First-principles data

DFT-PBEsol predicts that hexagonal Au2Pb3 intermetallic [No. 194] (biaxially strained by -0.5% in the (0001) plane) has a volume of 26 Å³/atom. In experiments on unstrained BaAg2As2 (I4/mmm), the volume is 23.02 Å³/atom (295 K, diffraction). DFT-r2SCAN gives BaAg2As2 [I4/mmm] (-0.8% uniaxial strain along [001]) a volume of 23 Å³/atom. SevenNet-0 (machine-learned potential) gives tetragonal Ta6WPd intermetallic [No. 139] a volume of 18 Å³/atom. HSEsol gives hexagonal AlHRbSb [No. 186] a volume of 27 Å³/atom.